First-principles data

According to GGA-PBEsol, SrHfO₃ (Pnma) has a volume of 13.4 Å³ per atom. At the GGA-PBEsol level, ZrMoS₅ (I4mm) (external pressure of 6 GPa) shows a volume of 21.7 Å³ per atom. According to MACE-MPA-0 (machine-learned potential), full-Heusler Ni₂FeSi has a volume of 11.4 Å³ per atom. According to PBE+D3(BJ), AlB₃As₄ (P-6m2) has a volume of 20.3 Å³ per atom. According to GGA-PBEsol, B₄AsSb₃ (Amm2) has a volume of 16.7 Å³ per atom. At the GGA-PBEsol level, ScNbO₄ (P-4m2) shows a volume of 10.4 Å³ per atom. According to SevenNet-0 (machine-learned potential), Sc₂S₂Se (I-4m2) has a volume of 24.4 Å³ per atom. At the r2SCAN meta-GGA level, ordered Hf₀.₂₅Zr₀.₅Ti₀.₂₅N (Pmm2) shows a volume of 11.3 Å³ per atom. According to SevenNet-0 (machine-learned potential), NbZr₂TiSi₄ (Pm) has a volume of 16.5 Å³ per atom. At the rigid-ion Morse (force field) level, Ba₂SnTiO₆ (P4/mmm) shows a volume of 13.4 Å³ per atom. According to GGA-PBE, FePt₂Ni (P4/mmm) has a volume of 13.8 Å³ per atom. At the GFN1-xTB (tight binding) level, SnSi11 (P3m1) (-1.5% biaxial strain in the (0001) plane) shows a volume of 22.2 Å³ per atom. According to r2SCAN meta-GGA, beta-Si₃N₄ (P6₃/m) (initialized in the P63 phase) has a volume of 10.4 Å³ per atom. When Si3N4 (P63/m) is measured, the volume is 10.39 Å³/atom (200 K, diffraction). According to vdW-DF-cx, CuAuClI (Pmm2) has a volume of 26.9 Å³ per atom. At the rev-vdW-DF2 level, AlBNSb (P3m1) shows a volume of 15.9 Å³ per atom. At the rigid-ion Morse (force field) level, LiAlSn₂O₆ (R3) ((0001) plane strained biaxially by +2.4%) shows a volume of 10.9 Å³ per atom. At the PET-OMAD-S (machine-learned potential) level, ordered Mg₀.₁₂₅Cd₀.₈₇₅Se₀.₃₇₅Te₀.₆₂₅ (Cm) (uniaxial [010] strain of +1%) shows a volume of 31.7 Å³ per atom. According to PW91, ScIn₃O₆ (Cm) has a volume of 13.5 Å³ per atom. According to GGA-PBEsol, Ir₂Pt₃PdSi₃ (Amm2) has a volume of 14.2 Å³ per atom. According to GGA-PBE, B1 InN has a volume of 13.1 Å³ per atom. Experimentally, InN (P63mc) has a volume of 15.39 Å³/atom (diffraction). According to GGA-PBE, Ca₃SSe₂ (P-6m2) (P-6m2 atomic arrangement with 19% mixed pairs) has a volume of 25.7 Å³ per atom. According to vdW-DF-C09, ordered TaAs₀.₅P₀.₅ (Imm2) has a volume of 16.4 Å³ per atom. At the GFN1-xTB (tight binding) level, Bi4Te2Se (R-3m) (+1.6% uniaxial strain along [1-100]) shows a volume of 30.0 Å³ per atom. According to PET-MAD-S 1.6 (machine-learned potential), Sc₂In₂AlGaN₆ (Pm) ((010) plane strained biaxially by +0.5%) has a volume of 11.0 Å³ per atom.